Calculated properties

We ran r2SCAN on Ti5S8 (space group C2/m) (-1.2% equibiaxial strain in (001)) and found that its volume is 17.8 Å³/atom. We ran PBE on Au4ZrS4 (space group I-42m) and found that its volume is 23.3 Å³/atom. We ran PBE+U on KCu2NiF7 (space group C2/c) and found that its volume is 13.5 Å³/atom. We ran r2SCAN on MgTiO3 (space group R3m) and found that its volume is 11.7 Å³/atom. When MgTiO3 (R-3) is measured, the volume is 10.26 Å³/atom (diffraction). When BiSbTe3 (space group P2_1/m) is calculated with PET-OMAD-S+D3(BJ) (machine-learned potential), the volume is 30.6 Å³/atom. When SrNaIn2 (space group Fm-3m) (-1.6% uniaxial strain along [110]) is calculated with PET-OMat-S (machine-learned potential), the volume is 30.2 Å³/atom. We ran PET-OMAD-S+D3(BJ) (machine-learned potential) on In2Ga2Se3Te (space group Cm) (+3% equibiaxial strain in (100)) and found that its volume is 27.3 Å³/atom. When orthorhombic barium iodide (space group Pnma) is calculated with PBE+D3(BJ), the volume is 41.3 Å³/atom. Experimentally, it has a volume of 42.18 Å³/atom (diffraction). We ran SevenNet-l3i5 (machine-learned potential) on WMoN (space group R3m) (at 3 gigapascals) and found that its volume is 12.1 Å³/atom. We ran PBE on ordered NbAs0.5P0.5 (space group Cm) (uniaxial strain ε = -1% along [100]) and found that its volume is 16.8 Å³/atom. We ran PET-OMat-S (machine-learned potential) on WO3 (tungsten(VI) oxide) (space group P4/nmm) (+1.5% equibiaxial strain in (001)) (remark: doubtful) and found that its volume is 14.8 Å³/atom. In the lab, unstrained WO3 (P4/nmm) shows a volume of 13.83 Å³/atom (diffraction). We ran GFN1-xTB (tight binding) on Pt7Sb (space group Fm-3m) and found that its volume is 15.8 Å³/atom. When AlP (aluminum phosphide) (space group P-6m2) (at 2 gigapascals) is calculated with r2SCAN+rVV10, the volume is 16.2 Å³/atom. We ran LDA on antifluorite sodium selenide (uniaxial strain ε = -2% along [001]) and found that its volume is 24.4 Å³/atom. In the lab, unstrained Na2Se (Fm-3m) shows a volume of 26.31 Å³/atom (diffraction). We ran Tersoff (force field) on ordered Si0.5Ge0.5 (space group Pmma) (-3% equibiaxial strain in (010)) and found that its volume is 20.3 Å³/atom. When Ti5MoN6 (space group C2/m) (-2.4% uniaxial strain along [001]) is calculated with GFN1-xTB (tight binding), the volume is 9.0 Å³/atom.